First-principles data

Within DFT (r2SCAN), LiLaTe2 (P-3m1) is found to have an electron effective mass of 0.58 mₑ.
CaGaAsO (P6_3mc) was studied in DFT-PBEsol, where its harmonic average of the effective mass of holes over crystal directions equals 0.210 mₑ, its arithmetic mean of the Voigt and Reuss shear moduli equals 37.80 GPa, its VRH Young's modulus equals 95.55 GPa, its c11 equals 142.2 GPa and its c12 equals 51.52 GPa.
SrScAu2Ga2 (P-3m1) was studied in hybrid DFT (HSE06), where its electronic density of states near the Fermi level (within about 0.2 eV) equals 0.353 states/eV per atom.
WIr3 (Pm-3m) was studied in MACE-MPA-0 (machine-learned potential), where its volume equals 14.7 Å3/atom. As measured, WIr3 (P63/mmc) has a volume of 14.35 Å³/atom (diffraction).
Within r²SCAN+SOC, VPd6In (P4/mmm) is found to have a net spin moment of 0.14 μB per atom.
Within DFT (r2SCAN), Rh4Ni (I4/m) (under 5 GPa) is found to have a lowest zone-centre optic mode frequency (negative when imaginary) of 161.6 cm^-1.
Within HSEsol+SOC, K3Ga3S3Te2Se (P31m) (on the lattice of Tl3Ga3S3Te2Se) (remark: doubtful: a control may not isolate what it is meant to, or may not be quite as described) is found to have a calculated E_gap of 0.75 eV.
MnPt3O6 (Cmmm) was studied in HISS (remark: not the ground state), where its calculated E_gap equals 1.88 eV.
Within DFT-PBEsol, GeHf2C3 (P3m1) is found to have a c13 of 107.2 GPa, a c33 of 295.9 GPa, a c44 of 28.52 GPa, a ν_VRH of 0.356, a polycrystalline longitudinal sound velocity of 5.035 km/s and a transverse sound velocity v_t of the polycrystalline aggregate of 2.383 km/s.
PbHg3TeSe3 (Cm) (lattice fixed to that of CdHg3TeSe3) was studied in rSCAN, where its calculated direct band gap equals 1.143 eV.
Within hybrid DFT (HSE06), HfTaN2 (P6_3/mmc) is found to have a calculated E_gap of 0.00 eV.
Within AM05, half-Heusler TiPdGe is found to have a calculated direct band gap of 1.515 eV.
CuIn2SnBi (P3m1) was studied in DFT (r2SCAN), where its volume equals 25.7 Å3/atom.
LaRh2Si2N (I4/mmm) was studied in SevenNet-l3i5 (machine-learned potential), where its lowest zone-centre optic mode frequency (negative when imaginary) equals -140.2 cm^-1.
Within PET-MAD-S 1.6 (machine-learned potential), Y3Sc2InN6 (P2/m) is found to have an E_f of -1.68 eV per atom.
Within hybrid DFT (HSE06), SrCo2Sn2 (I4/mmm) is found to have an E_f of 0.04 eV per atom.
Within hybrid DFT (HSE06), Cd5Hg2S6Se (Imm2) (-1% uniaxial deformation along [100]) is found to have a calculated E_gap of 1.16 eV.
Within DFT (LDA), ZnRh2In (Fm-3m) (lattice fixed to that of FeRh2In) is found to have an electronic density of states near the Fermi level (within about 0.2 eV) of 0.306 states/eV per atom and an average v_F of 6.938 10⁵ m/s.
Within LDA+SOC, Sc3CoAu2 (P4/mmm) is found to have a calculated E_gap of 0.00 eV.
WCdInF6 (P312) was studied in hybrid DFT (HSE06) (remark: doubtful: a missing or small moment may come from starting with too little spin, or none), where its calculated E_gap equals 0.00 eV.
Mg2SiO4 (P-3m1) (+3.6% uniaxial deformation along [11-20]) was studied in DFT (r2SCAN), where its c-axis length equals 4.759 Å, its mass density equals 3.144 g/cc, its nearest-neighbor distance averaged over all atoms equals 1.766 Å, its minimum distance from O to its nearest neighbors equals 1.616 Å, its distance from oxygen to the furthest atom in its first coordination sphere equals 1.657 Å and its ⟨ε_⊥⟩ equals -0.851 %. Measurements on unstrained Mg2SiO4 (forsterite, Pnma) find a density of 3.2 g/cm³.
SnGe3O4 (I4mm) was studied in r²SCAN+rVV10 (remark: doubtful: the cell and its end members may not have kept one structure), where its ΔH_mix relative to SnO (P4/nmm) and GeO (P4/nmm) equals 5.780 meV atom⁻¹.
K2Ba2BiSb (P-4m2) (-2.25% biaxial strain in the (100) plane) was studied in DFT (r2SCAN), where its static ε_r equals 9.0.
Within DFT (r2SCAN), Hf4AlC2As (P-6m2) is found to have a mass density of 10.76 g/cc, a nearest-neighbor distance averaged over all atoms of 2.436 Å, a unit cell dimension a of 3.344 Å, a c-axis length of 13.38 Å and an avg. NN distance at the Al site (12 neighbors) of 3.172 Å.